First-principles data

* bismuth-I: GGA-PBE volume 36.6 Å³/atom; vs experiment: volume 35.38 Å³/atom (diffraction)
* Ga₃As₃H₂, 2D slab, on the lattice of Ga3P3H2: GGA-PBEsol calculated band gap 1.10 eV
* orthorhombic InCuAu in #63, -1% biaxial strain in the (001) plane: GGA-PBE density of states within about 0.2 eV of the Fermi level 0.275 states/eV per atom, energy relative to the unstrained cell 1.507 meV/atom, mean in-plane stress, positive in tension -1.256 GPa
* tetragonal SnZrPb₂O₆ in #99: GGA-PBE (remark: doubtful: it includes the strain energy of another functional's geometry) energy relative to the P4/mmm structure -28.55 meV/atom
* In2CS in P3m1: MACE-MPA-0 (machine-learned potential) lowest optical phonon at the zone centre (negative if imaginary) 50.54 cm⁻¹
* zinc-blende GaAs in F-43m, -3% biaxial strain in the (001) plane: revPBE (remark: without LO-TO splitting) top optical phonon 264 cm-1; vs experiment: unstrained GaAs (F-43m): highest zone-centre phonon 269.1 cm⁻¹ (polycrystal, 295 K, micro-Raman)
* WSSe in P-6m2, -2% biaxial strain in the (0001) plane: PBE+D3(BJ) strain normal to the (0001) plane 0.697 %
* BiSb₃Te₆, 2D slab: LAK ionization energy 4.95 eV